First-principles data

PET-MAD-S 1.6 (machine-learned potential) predicts that InScN2 (space group C2/m) (+1% (001) biaxial strain) has a cell volume per atom of 12.1 Å^3/atom. DFT (PBEsol) gives eulytite (Bi4Si3O12) (uniaxial strain ε = +0.8% along [001]) a cell volume per atom of 14.4 Å^3/atom. Measurements on unstrained Bi4Si3O12 (I-43d) find a volume of 14.28 Å³/atom (diffraction). SevenNet-l3i5 (machine-learned potential) gives Ga3InPAs3 (space group Pm) a cell volume per atom of 24.4 Å^3/atom. DFT (PBE) predicts that SiGe7 (space group P3m1) has a cell volume per atom of 23.4 Å^3/atom. AM05 predicts that PbZnTe2 (space group P63mc) has a cell volume per atom of 36.9 Å^3/atom. DFT (PBEsol) gives NbTi2Hf2N5 (space group Cm) a cell volume per atom of 10.4 Å^3/atom. PET-OMat-S (machine-learned potential) predicts that TiHf2N3 (space group Immm) (-0.8% (001) biaxial strain) has a cell volume per atom of 11.0 Å^3/atom. PET-OMat-S (machine-learned potential) predicts that β-SbO2 (space group C2/c) (+0.8% uniaxial strain along [001]) has a cell volume per atom of 13.5 Å^3/atom. Experimentally, unstrained SbO2 (C2/c) has a volume of 12.66 Å³/atom (diffraction). PET-MAD-S 1.6 (machine-learned potential) gives TiSnPb2O6 (space group P4/mmm) (at a pressure of 3 GPa) a cell volume per atom of 12.7 Å^3/atom. DFT-LDA predicts that zinc-blende ZnS (space group F-43m) has a cell volume per atom of 18.7 Å^3/atom. Measurements on ZnS (F-43m) find a volume of 20.51 Å³/atom (diffraction). WC gives TiZrPb2O6 (space group R3m) a cell volume per atom of 13.3 Å^3/atom. DFT-LDA predicts that FeNiS4 (space group P2/m) (+1% uniaxial strain along [100]) has a cell volume per atom of 13.5 Å^3/atom. r2SCAN meta-GGA gives Si3C2Ge (space group Imm2) (-1% (001) biaxial strain) a cell volume per atom of 13.0 Å^3/atom. revPBE predicts that CuAu-ordered Ga2PAs has a cell volume per atom of 23.0 Å^3/atom. rigid-ion Morse (force field) predicts that AlScO3 (space group Pm-3m) has a cell volume per atom of 10.0 Å^3/atom. Experimentally, AlScO3 (Pnma) has a volume of 9.30 Å³/atom (293 K, diffraction). GFN1-xTB (tight binding) predicts that PtSSe (space group Cm) (P3m1-type ordering) (remark: doubtful: it relaxed to a cell whose proportions differ from the given one's by over 8%) has a cell volume per atom of 18.3 Å^3/atom. WC gives Al3Sn (space group Cmmm) a cell volume per atom of 19.4 Å^3/atom. DFT (PBEsol) gives FeLaO3 (space group Pnma) (+0.75% (010) biaxial strain) a cell volume per atom of 11.3 Å^3/atom. In experiments on unstrained FeLaO3 (Pnma), the volume is 12.14 Å³/atom (275 K, diffraction). DFT (PBEsol) gives WAl4 (space group Cm) a cell volume per atom of 15.9 Å^3/atom. PET-MAD-S 1.6 (machine-learned potential) predicts that TaWCo6 (space group P-6m2) (+1.2% uniaxial strain along [11-20]) has a cell volume per atom of 11.5 Å^3/atom. DFT-LDA predicts that TaNbGe2 (space group P4/mmm) has a cell volume per atom of 17.4 Å^3/atom. MACE-MPA-0 (machine-learned potential) predicts that Al2LuLaO6 (space group Imm2) (-1% (100) biaxial strain) has a cell volume per atom of 10.5 Å^3/atom. PBE+D3(BJ) gives ZnHgI4 (space group P-4m2) (+1.2% biaxial strain in the (001) plane) a cell volume per atom of 38.1 Å^3/atom. SevenNet-l3i5 (machine-learned potential) gives Ge2SeTe (space group Cm) (+2% biaxial strain in the (010) plane) a cell volume per atom of 26.8 Å^3/atom. DFT (PBE) gives AlIn2As3 (space group P3m1) a cell volume per atom of 27.5 Å^3/atom. DFT (PBE) predicts that BiSn (space group I-4m2) has a cell volume per atom of 31.6 Å^3/atom. DFT (PBE) predicts that TiZr2NbO8 (space group P-4m2) has a cell volume per atom of 11.0 Å^3/atom. PET-OMAD-S (machine-learned potential) predicts that TaNbO5 (space group Pm) has a cell volume per atom of 13.8 Å^3/atom. Stillinger-Weber (force field) gives Zn3SSeTe (space group P3m1) (-3% (11-20) biaxial strain) a cell volume per atom of 23.1 Å^3/atom. DFT (PBEsol) gives Cs2TiF6 (space group P-3m1) a cell volume per atom of 18.1 Å^3/atom. When it is measured, the volume is 18.59 Å³/atom (295 K, diffraction). DFT (PBEsol) gives AlW2N3 (space group Immm) (at a pressure of 8 GPa) a cell volume per atom of 9.2 Å^3/atom. DFT (PBE) gives HfZr4CN4 (space group R3m) (-3% biaxial strain in the (0001) plane) a cell volume per atom of 11.8 Å^3/atom.